First-principles data

HSE06@PBE predicts that lithium calcium orthosilicate in I-42m has a theoretical smallest valence-to-conduction band gap at the same k-point of 7.724 eV. GGA-PBEsol predicts that GaB2As2Sb in I-4m2 (remark: without LO-TO splitting) has a maximum zone-center phonon frequency (no LO-TO splitting) of 619 cm⁻¹. B3PW91 predicts that α-germanium monotelluride has a theoretical smallest valence-to-conduction band gap at the same k-point of 1.422 eV. GGA-PBE predicts that indium aluminum oxide (InAlO3) in R3m (remark: doubtful) has a hole effective mass mh* harmonically averaged over directions of 1.530 m0. PET-OMat-S (machine-learned potential) predicts that the In-Sn compound InSn3 in I4/mmm has an E_f of 0.0 eV/atom. optB88-vdW gives AgAl in P-6m2 a D(E) averaged from about 0.2 eV below to about 0.2 eV above EF of 0.274 states/eV per atom and a mean magnitude of the group velocity on the Fermi surface of 10.07 10⁵ m/s. r²SCAN predicts that SiGe in P-6m2 (under biaxial strain of +3.6% in the (0001) plane, other dimensions fixed) has a mean nearest-neighbour (NN) spacing of 2.425 Å, a distance from germanium to the closest atom in its first coordination shell of 2.465 Å and a first-shell Ge bond distance (max.) of 2.495 Å. GGA-PBEsol predicts that SrPbW2O8 in I-4 has a low-frequency dielectric constant of 15. AM05 predicts that tantalum tungsten nitride (TaWN) in P3m1 has a cell volume per atom of 13 Å³/atom. PET-OMat-S (machine-learned potential) predicts that tungsten ruthenium nitride (WRuN) in P4/nmm has a C44 of 78.54 GPa, a Hill-averaged Poisson ratio of 0.312, a polycrystalline longitudinal sound velocity of 5.995 km/s, a polycrystalline transverse sound velocity of 3.131 km/s and a θD from elastic constants of 460.0 K. PBE+D3(BJ) gives carborundum in P3m1 (+1.5% equibiaxial strain in (0001)) a cell volume per atom of 11 Å³/atom. When unstrained SiC (51-layer polytype, R3m) is measured, the volume is 10.34 Å³/atom (diffraction). GGA-PBEsol gives ullmannite nickel antimonide sulfide (remark: without LO-TO splitting) a maximum zone-center phonon frequency (no LO-TO splitting) of 289 cm⁻¹. r²SCAN gives NbSiAs in P4/nmm a theoretical band gap Eg of 0.0 eV. Measurements on NbSiAs (P4/nmm) find a band gap of 0 eV (a metal, no gap). HSE gives scandium gallium nitride (ScGa3N4) in Cm a theoretical band gap Eg of 3.5 eV. GGA-PBEsol gives GeSi3 in P-4m2 (-0.8% equibiaxial strain in (001)) a Voigt–Reuss–Hill shear modulus of 59.76 GPa, an E_VRH of 147.3 GPa, a C11 of 181.6 GPa, a C12 of 33.27 GPa and a C13 of 60.17 GPa. GGA-PBEsol predicts that Be2B in Fm-3m (on the lattice of Be2C) has a D(E) averaged from about 0.2 eV below to about 0.2 eV above EF of 0.220 states/eV per atom and a mean magnitude of the group velocity on the Fermi surface of 10.19 10⁵ m/s. GGA-PBEsol gives yttrium diboride in P6/mmm (constrained to the LuB2 lattice) a (ρλ)_ab of 9.805 10⁻¹⁶ Ω m² and a bulk resistivity × MFP, c direction of 14.23 10⁻¹⁶ Ω m². PBE0@PBE gives wurtzite cadmium(II) sulfide in P6_3mc (+1.5% equibiaxial strain in (0001)) a theoretical smallest valence-to-conduction band gap at the same k-point of 2.784 eV. In experiments on unstrained CdS (P63mc), the band gap is 2.42 eV (bulk). GGA-PBEsol predicts that Pt2Al3 in P-3m1 (+3% biaxial strain in the (0001) plane) has a theoretical band gap Eg of 0.0 eV. PET-MAD-S 1.6 (machine-learned potential) predicts that lanthanum scandium nitride (La3ScN) in Pm-3m has a compression modulus of 48 GPa. HSE06@PBE gives gallium aluminum nitride (GaAl3N4) in P-4m2 a theoretical smallest valence-to-conduction band gap at the same k-point of 4.626 eV. Experimentally, Al0.75Ga0.25N (alloy, wurtzite, P63mc) has a band gap of 5.25 eV (film, 300 K, deep-UV photoluminescence). GGA-PBEsol predicts that perovskite Sc3AlN has a D(E) averaged from about 0.2 eV below to about 0.2 eV above EF of 0.456 states/eV per atom, an orientationally averaged unscreened plasma frequency of 3.074 eV and a direction-averaged resistivity scaling figure of merit (ρ0λ) of 19.04 10⁻¹⁶ Ω m². RPBE+D3 predicts that gallium aluminum nitride (Ga2AlN3) in Imm2 has a hole effective mass mh* harmonically averaged over directions of 0.475 m0. vdW-DF-cx predicts that L12 TiPd3 in Pm-3m (-1.6% uniaxial strain along [001]) (remark: doubtful) has a D(E) averaged from about 0.2 eV below to about 0.2 eV above EF of 0.344 states/eV per atom.